According to MACE-MPA-0 (machine-learned potential), Hf2ZrSnO8 [Pmm2, #25] (remark: without LO-TO splitting) has an ω_max(Γ) of 658 cm^-1. At the PBE+D3(BJ) level, Ta2NiS5 [Cmcm, #63] (+0.5% biaxial strain in the (010) plane) (remark: without LO-TO splitting) shows an ω_max(Γ) of 397 cm^-1. Experiment gives unstrained Ta2NiS5 (orthorhombic layered, Cmcm) a highest zone-centre phonon of 392.6 cm⁻¹ (single crystal, Raman spectroscopy). According to DFT (r2SCAN), Pt6GeSi2 [P-6, #174] (+3% biaxial strain in the (0001) plane) has an average DOS within approximately ±0.2 eV of the Fermi level of 0.185 states/eV per atom, an elastic strain energy of 15.63 meV per atom and an average of the two in-plane principal stresses (tension taken as positive) of 5.290 GPa. At the EAM (force field) level, W2Mo3 [C2/m, #12] shows a V/N of 15.8 A^3/atom. At the PET-OMat-S (machine-learned potential) level, Mo6C5 [C2/m, #12] shows a V/N of 10.9 A^3/atom. According to SevenNet-0 (machine-learned potential), Ba2HfZrO6 [P4/mmm, #123] has a V/N of 15.1 A^3/atom. According to DFT (r2SCAN), half-Heusler MgAuSn [F-43m] (at 6 GPa) (remark: without LO-TO splitting) has an ω_max(Γ) of 239 cm^-1. At the DFT (PBEsol) level, SnGeSi2O8 [Imm2] (at 15 GPa) shows a hole conductivity effective mass (directional harmonic mean) of 1.251 m₀. At the DFT (PBEsol) level, a freestanding sheet of WS2 (+0.5% biaxial strain in its plane) shows an E_vac − E_CBM of 3.90 eV. According to PET-OMat-S (machine-learned potential), RuCo4Ni2 [Cm, #8] (+0.8% biaxial strain in the (010) plane) has an elastic strain energy of 1.644 meV per atom and an average of the two in-plane principal stresses (tension taken as positive) of 2.900 GPa. At the DFT (PBEsol) level, BaSnSTe [Pmm2, #25] shows an enthalpy of formation of -0.99 eV atom⁻¹. According to DFT (PBE), RbAsF6 [R-3, #148] (on the lattice of KAsF6) has a G_Hill of 8.69 GPa, an E_Hill of 22.64 GPa, a C11 of 31.84 GPa, a C12 of 11.21 GPa and a C13 of 9.07 GPa. According to DFT (r2SCAN), Ni2Al [P-3m1, #164] has a lattice parameter along the a axis of 3.979 Å, a c-axis length of 4.909 Å, a crystallographic density Dx of 7.124 g/cm³, a mean nearest-neighbour (NN) spacing of 2.403 Å, a minimum first-shell coordination distance d_min of Ni of 2.377 Å and a longest center-to-vertex distance in the Ni coordination polyhedron of 2.931 Å. At the PBE+D3 level, CuCNTe [R3m, #160] shows a V/N of 23.5 A^3/atom. According to DFT (PBE), NaCl-type HfC (remark: without LO-TO splitting) has an ω_max(Γ) of 427 cm^-1. According to DFT (PBEsol), LiNb2AgO6 [R32] (+2% uniaxial strain along [0001], other dimensions held) has a mean nearest-neighbour (NN) spacing of 2.033 Å, a minimum first-shell coordination distance d_min of Nb of 1.990 Å and a longest center-to-vertex distance in the Nb coordination polyhedron of 2.004 Å. At the PET-OMAD-S (machine-learned potential) level, YScAlN3 [P3m1, #156] (remark: without LO-TO splitting) shows an ω_max(Γ) of 675 cm^-1. At the MACE-MPA-0 (machine-learned potential) level, Au2CuGe3 [P-3m1, #164] (+0.75% biaxial strain in the (0001) plane) shows an elastic strain energy of 0.778 meV per atom and an average of the two in-plane principal stresses (tension taken as positive) of 0.883 GPa. At the SevenNet-l3i5 (machine-learned potential) level, SnZnO2 [P3m1, #156] (remark: without LO-TO splitting) shows an ω_max(Γ) of 505 cm^-1. At the DFT (PBE) level, Al4As3Sb [Pmm2] shows a G_Hill of 37.44 GPa, an E_Hill of 93.28 GPa, a νH of 0.246, a Vickers hardness HV from an empirical formula of 5.654 GPa and a longitudinal wave speed cL in a polycrystal of 5.446 km s⁻¹. According to PW91, zinc-blende SiC (at 10 GPa) has a V/N of 10.1 A^3/atom. Measurements on SiC (F-43m) at ambient pressure find a volume of 10.35 Å³/atom (diffraction). At the DFT (PBEsol) level, HfGeSi2O8 [I-4m2, #119] (+2% biaxial strain in the (110) plane, other dimensions held) shows a mean nearest-neighbour (NN) spacing of 1.717 Å, a minimum first-shell coordination distance d_min of O of 1.637 Å and a longest center-to-vertex distance in the O coordination polyhedron of 1.668 Å. At the DFT (r2SCAN) level, TaNbO5 [Cm, #8] (-2.25% biaxial strain in the (001) plane, other dimensions held) (remark: doubtful) shows an elastic strain energy of 18.21 meV per atom. According to DFT (PBEsol), Zr2SeS [Imm2] has an enthalpy of formation of -1.61 eV atom⁻¹.